Computed values

Compound & Space group & Functional & Result & measured \\
\hline
monoclinic As$_2$Te$_3$ & - & a Pourbaix diagram (r2SCAN+rVV10, with tabulated energies of ions and oxides) & highest atomic fraction in aqueous or gaseous species (excluding O and H atoms) at pH 1 over the potential range −0.7 to 0.7 V 100 %; PBR based on oxygen-containing solid products at the largest decomposition driving force (pH 1, −0.7 to 0.7 V) 0.0; maximum aqueous decomposition free energy ΔG$_{pbx}$ between −0.7 and 0.7 V at pH 1 1.35 eV atom⁻¹ & - \\
BaCa2P2 & P-3m1 & diffusion Monte Carlo on cohesion (with LDA's fixed nodes, against r2SCAN+rVV10) & cohesive energy correction ΔE$_{coh}$ from diffusion quantum Monte Carlo -0.30 eV atom⁻¹ & - \\
LaMnSiN$_3$ & C2/m, no. 12 & r2SCAN meta-GGA & max. atomic moment 3.79 μ_B; saturation magnetisation μ_0M_s 0.00 T; lowest energy among non-FM spin configurations, referenced to FM -223 meV per magnetic atom & - \\
CdMoTeO$_6$ & P$\bar{4}$2$_1$m, no. 113 & HSE06 hybrid DFT & computed smallest valence-to-conduction band separation at the same k-point 4.46 eV & band gap = 3.59 eV (tetragonal) \\
AlMo(OH)$_6$ & R3, no. 146 & r2SCAN+U+rVV10 & V/N 7.7 Å3/atom & - \\
Cs$_2$AgBiCl$_6$ double perovskite & - & DFT (PBE) & crystallographic density D$_x$ 4.02 g/cm³; formation energy ΔE$_{cp}$ relative to the most competing phases -7 meV atom⁻¹; cohesion energy 2.90 eV atom⁻¹ & - \\
Tl$_2$AgSbSe$_4$ & I$\bar{4}$2m, no. 121 & r2SCAN+rVV10 & V/N 27.6 Å3/atom & - \\
Fe$_3$O$_4$ & Cm, no. 8 & r2SCAN+U & V/N 10.7 Å3/atom & Fe3O4 (Fd-3m): volume = 10.54 Å³/atom (12 K, diffraction) \\